Calculations on B2 TiZn (-1.6% (001) biaxial strain) with PET-MAD-S 1.6 (machine-learned potential) yield an average volume per atom of 15.3 Å³/atom.
Calculations on monoclinic Cs₃Rb₅O₄ [Cm, No. 8] (Cm ordering, 58% unlike pairs) with GGA-PBEsol yield an average volume per atom of 32.5 Å³/atom.
Calculations on hexagonal HgO [P6₃mc, No. 186] with GGA-PBEsol yield an average volume per atom of 17.5 Å³/atom. Measurements on HgO (Imm2) find a volume of 16.13 Å³/atom (diffraction).
With MACE-MPA-0+D3(BJ) (machine-learned potential), we obtain for CsSnClBr2 [P4/mmm] an average volume per atom of 37.3 Å³/atom.
Calculations on tetragonal Cs₂SnICl₅ [I4mm, No. 107] (+3% (100) biaxial strain) with GGA-PBE yield an average volume per atom of 38.8 Å³/atom.
With LDA, we obtain for monoclinic ScCu₂InO₄ [C2/m, No. 12] (-3% (001) biaxial strain) an average volume per atom of 12.4 Å³/atom.
Calculations on monoclinic Hf₂VC₃ [C2/m, No. 12] with GGA-PBE yield an average volume per atom of 11.3 Å³/atom.
Calculations on orthorhombic HfTiN [Cmmm, No. 65] (under uniaxial strain of -1% in the [100] direction) with r²SCAN yield an average volume per atom of 13.7 Å³/atom.
Calculations on tetragonal Al₂AsSb [P-4m2, No. 115] (under uniaxial strain of -3% in the [100] direction) with SevenNet-l3i5 (machine-learned potential) yield an average volume per atom of 26.9 Å³/atom.
Calculations on tetragonal FePd₂PtNi₄ [P4mm, No. 99] (under uniaxial strain of +0.75% in the [001] direction) with MACE-MPA-0 (machine-learned potential) yield an average volume per atom of 12.9 Å³/atom.
With rev-vdW-DF2, we obtain for VPtS4 [P2/m] an average volume per atom of 18.1 Å³/atom.
With PET-OMat-S (machine-learned potential), we obtain for wurtzite GaSb an average volume per atom of 30.0 Å³/atom.